compound  symmetry  case  theory  remark  result  measured
Cd2Hg3ZnS6  P3m1  neutral Hg vacancy (V_Hg) (site 2 of 3), calculated in a cell of 48 atoms  TASK  -  calculated largest eigenvalue gap in the neighborhood of the Fermi level 1.461 eV; calculated ε(lowest unoccupied) − ε(highest occupied) 0.000 eV  -
Cs2Li3GaO4  Ibam  -  GW (G₀W₀@r2SCAN)  -  calculated largest eigenvalue gap in the neighborhood of the Fermi level 6.221 eV; calculated ε(lowest unoccupied) − ε(highest occupied) 6.221 eV  -
HgZnTe2  P3m1  Sb on the Te site (Sb_Te) (next to 4 Hg), 1 of 16 replaced  HSE06  -  calculated largest eigenvalue gap in the neighborhood of the Fermi level 0.447 eV; calculated ε(lowest unoccupied) − ε(highest occupied) 0.000 eV  -
RbAlS2  C2  Zn on the Al site (Zn_Al) (site 1 of 2), 12.5% Zn-doped  WC  -  calculated largest eigenvalue gap in the neighborhood of the Fermi level 3.299 eV; calculated ε(lowest unoccupied) − ε(highest occupied) 0.000 eV  -
Sr2SnO4  P4_2/ncm  -  LDA  -  calculated largest eigenvalue gap in the neighborhood of the Fermi level 2.877 eV; calculated ε(lowest unoccupied) − ε(highest occupied) 2.877 eV  Sr2SnO4 (Cmce): optical gap = 4.6 eV (roughly, at an unstated temperature, by optical absorption)
HgCoC4N4Se4  I-4  B on the C site (B_C), 25% B-doped  r2SCAN+rVV10  doubtful: it relaxed to a cell whose proportions differ from the given one's by over 8%  calculated largest eigenvalue gap in the neighborhood of the Fermi level 0.891 eV; calculated ε(lowest unoccupied) − ε(highest occupied) 0.263 eV  -
wurtzite-stannite Cu2MnGeSe4  -  -  B1WC  -  calculated largest eigenvalue gap in the neighborhood of the Fermi level 0.987 eV; calculated ε(lowest unoccupied) − ε(highest occupied) 0.987 eV; largest local magnetic moment (spin contribution) 4.393 μB  band gap = 1.48 eV
Ba2VPO7  Cm  -  r2SCAN+D3(BJ)-ATM  -  calculated largest eigenvalue gap in the neighborhood of the Fermi level 3.667 eV; calculated ε(lowest unoccupied) − ε(highest occupied) 3.667 eV  -